With HSE, we obtain for Cd2SeTe in P3m1 a V/N of 32.1 Å³/atom.

Calculations on CrTi3C2N2 in P-6m2 with MACE-MPA-0 (machine-learned potential) yield a V/N of 9.9 Å³/atom.

Calculations on AuNCO in Cmcm (at 8 GPa) with r2SCAN+D3(BJ) yield a V/N of 12.5 Å³/atom.

Calculations on O1-NiO2 in P-3m1 with HSE06+D3 yield a V/N of 10.1 Å³/atom.

Calculations on Sc2GeO5 in C2/c (+2% uniaxial strain along [010]) with PET-OMat-S (machine-learned potential) yield a V/N of 13.2 Å³/atom. Experiment gives unstrained Sc2GeO5 (C2/c) a volume of 12.69 Å³/atom (diffraction).

Calculations on Ag7In in Fmmm with HSE yield a V/N of 18.2 Å³/atom.

With PET-OMat-S (machine-learned potential), we obtain for wolfram in Pm-3n a V/N of 16.4 Å³/atom. Experimentally, it has a volume of 16.42 Å³/atom (diffraction).

Calculations on Mo3Cu in Pm-3n with GGA-PBEsol yield a V/N of 14.4 Å³/atom.

With MACE-MPA-0 (machine-learned potential), we obtain for CaBi2O6 in P-31m a V/N of 15.4 Å³/atom.

With GGA-PBEsol, we obtain for CaRuCuSi2 in C2 a V/N of 16.2 Å³/atom.

Calculations on Sr2AlBiO6 in I4/m with GGA-PBEsol yield a V/N of 12.5 Å³/atom.

Calculations on SrZrTeO6 in P312 with r²SCAN yield a V/N of 14.9 Å³/atom.

With r²SCAN, we obtain for rhombohedral lanthanum cobaltate a V/N of 11.0 Å³/atom. In experiments on LaCoO3 (Pm-3m), the volume is 11.15 Å³/atom (diffraction).

With PET-OMat-S (machine-learned potential), we obtain for MnCoPd2Ni2 in P2/m a V/N of 12.8 Å³/atom.

Calculations on copper zinc tin sulphide in P-42m with PET-OMAD-S (machine-learned potential) yield a V/N of 19.4 Å³/atom. Experimentally, Cu2ZnSnS4 (I-4) has a volume of 20.02 Å³/atom (293 K, diffraction).

Calculations on Gd3Se2F4 in I4/mmm with r²SCAN yield a V/N of 17.5 Å³/atom.